DFT results

[HSE03] PdLi2I6 (I4/mmm): theoretical band gap = 0.48 eV
[HSE06@PBE] Ge2SiN4 (P2_1/m), +1.6% (001) biaxial strain: theoretical band gap = 4.37 eV
[HSE06@PBE] ordered Hf0.5Zr0.5Ge0.5Si0.5O4 (I-4), -1.6% (001) biaxial strain: theoretical band gap = 6.27 eV
[GGA-PBE] CdZnSeS (Pmm2): theoretical band gap = 0.88 eV; vs experimental value: Cd0.5Zn0.5S0.5Se0.5 (wurtzite, P63mc): band gap 2.43 eV (film, 300 K, optical transmission)
[SCAN] ordered Ta0.5Nb0.5N (P3m1): theoretical band gap = 0.00 eV
[r²SCAN] InCoMnNb (F-43m): theoretical band gap = 0.00 eV
[HSE06@PBE] PtK2H6 (Fm-3m): theoretical band gap = 4.99 eV
[HSE06@PBE] SrCaZr2O6 (Cmmm): theoretical band gap = 5.13 eV
[HSE06@PBE] GaBPAs (R3m): theoretical band gap = 1.38 eV
[HSE06@PBE] Zr2HfSiO8 (C2/m): theoretical band gap = 4.41 eV
[RPBE] V2CO (P4/mmm), lattice parameters set to V2CN values: theoretical band gap = 0.00 eV
[GGA-PBE] ordered Hf0.5Ti0.5Si (P2_1/m), +3% (100) biaxial strain: theoretical band gap = 0.00 eV